Computed values

Ge3Si7 (space group Imm2, No. 44) by GFN1-xTB (tight binding) → volume 23 Å³/atom
barium strontium zirconium oxide (BaSrZr2O6) (space group Amm2, No. 38) by vdW-DF-cx → calculated band gap 3.3 eV
Cd3In2Ge3C2 (space group P-6m2), at 3 GPa by PBEsol → volume 19 Å³/atom
BiSbSeTe2 (space group R3m, No. 160) by GW (G0W0@PBEsol) (remark: doubtful: the gap is so narrow that the bands may be crossed or inverted) → calculated smallest direct gap 0.082 eV
ScGaAl2N4 (space group P-42m), +1.6% biaxial strain in the (001) plane by PBE → volume 12 Å³/atom
Hg2SSe (space group P3m1, No. 156), biaxial ε∥ = -3%, (0001) plane by PBE (remark: without LO-TO splitting) → highest zone-center phonon 238 cm-1
C4Si2TaTi (space group P3m1, No. 156), biaxial ε∥ = -1.6%, (11-20) plane by PBE → density of states within about 0.2 eV of the Fermi level 0.269 states/eV per atom, energy relative to the unstrained cell 7.960 meV/atom, mean in-plane stress, positive in tension -6.336 GPa
Bi2O2Se (space group I4/mmm), +0.8% biaxial strain in the (001) plane by PBEsol → volume 18 Å³/atom [experiment: unstrained Bi2O2Se (I4/mmm): volume 18.49 Å³/atom (diffraction)]
WMoS4 (space group P-6m2), -2% uniaxial strain along [11-20] by PBE+D3(BJ) → lowest optical phonon at the zone centre (negative if imaginary) 33.51 cm⁻¹
tin titanium oxide (SnTiO2) (space group P-6, No. 174) by SevenNet-l3i5 (machine-learned potential) → volume 15 Å³/atom
molybdenum vanadium sulfide (MoVS4) (space group P-6m2, No. 187), -2.4% (0001) biaxial strain, out-of-plane dimension fixed by PBE+D3(BJ) → mean distance to the nearest neighbour 2.351 Å, shortest distance from S to its first shell of neighbours 2.320 Å, longest distance from S to its first shell of neighbours 2.381 Å
titanium molybdenum nitride (TiMoN) (space group I-4m2, No. 119) by PBEsol → density of states within about 0.4 eV of the Fermi level 0.600 states/eV per atom, energy relative to the Imma order 11.29 meV/atom
palladium cobalt germanide (Pd5CoGe3) (space group Amm2, No. 38) by WC → density of states within about 0.2 eV of the Fermi level 0.495 states/eV per atom
InGa3Al2P6 (space group P3m1) by PBE → formation energy -0.4 eV/atom
MgPbSSe (space group R3m, No. 160) by PBEsol → lattice constant a 3.982 Å, lattice constant c 19.98 Å, density 6.220 g/cm³, mean distance to the nearest neighbour 2.759 Å
Pb3Mg3S2Se4 (space group P4mm) by r²SCAN → volume 25 Å³/atom
Cl3P3Sr2Zr2 (space group Amm2, No. 38), at a pressure of 2 GPa by PBE → lattice constant a 6.075 Å, lattice constant b 6.196 Å, lattice constant c 12.54 Å, density 3.920 g/cm³, mean distance to the nearest neighbour 2.643 Å, shortest distance from P to its first shell of neighbours 2.252 Å
zirconium titanium tin telluride (Zr2TiSnTe8) (space group P2/m, No. 10), +1% [100] uniaxial strain by LDA → density of states within about 0.4 eV of the Fermi level 0.446 states/eV per atom, energy relative to the unstrained cell 0.200 meV/atom, uniaxial stress, positive in tension 0.361 GPa
intermetallic AgCu6In5 (space group P3m1, No. 156) by MACE-MPA-0 (machine-learned potential) → elastic constant C44 3.23 GPa, Poisson's ratio (Hill average) 0.460, longitudinal speed of sound in a polycrystal 2.932 km/s, transverse speed of sound in a polycrystal 0.798 km/s, elastic Debye temperature 102.5 K
ZnAl7 (space group R-3m) by LDA → density of states at the Fermi level 0.379 states/eV per atom
CoNiF4 (space group P21/c), -1.5% uniaxial strain along [010] by PBEsol → magnetic moment 0.0 μB/atom
PtS (space group P42/mmc), +0.75% biaxial strain in the (001) plane by PBE (remark: without LO-TO splitting) → highest zone-center phonon 452 cm-1
SiO2 (space group P1) by non-SCC DFTB (tight binding) → volume 16 Å³/atom [experiment: volume 14.74 Å³/atom (diffraction)]
CuPt-ordered AsGa2P (space group R3m, No. 160), +1.5% [11-20] uniaxial strain by PBE → calculated band gap 0.6 eV [experiment: unstrained AsGa2P (alloy, F-43m): band gap 2.0 eV (300 K)]
GaGeScTe4 (space group I-4m2, No. 119) by PBE → density of states within about 0.2 eV of the Fermi level 0.554 states/eV per atom
cadmium copper oxide (CdCu2O3) (space group P3m1, No. 156) by revPBE → calculated band gap 0.0 eV
TiMoS4 (space group P-6m2), -1.5% uniaxial strain along [1-100] by GFN1-xTB (tight binding) (remark: doubtful: it relaxed to a cell whose proportions differ from the given one's by over 8%) → volume 17 Å³/atom
In2GaN3 (space group Cm) by vdW-DF-cx (remark: doubtful: the gap is so narrow that the bands may be crossed or inverted) → calculated smallest direct gap 0.087 eV
CuInSe2 (space group P-4m2) by HSEsol → calculated smallest direct gap 0.595 eV [experiment: CuInSe2 (chalcopyrite, I-42d): band gap 1.02 eV (300 K)]
KCuCrN2 (space group P-4m2) by PBEsol (remark: doubtful) → density of states within about 0.2 eV of the Fermi level 0.324 states/eV per atom, spin polarisation near the Fermi level 99.23 %
hexagonal Mg2Ni (space group P6222) by LDA (VWN) → density of states within about 0.4 eV of the Fermi level 0.500 states/eV per atom
Pb4C3Ge (space group P-4m2), +2% biaxial strain in the (001) plane, other dimensions held by PBEsol → density of states within about 0.2 eV of the Fermi level 0.178 states/eV per atom, mean in-plane stress, positive in tension 2.916 GPa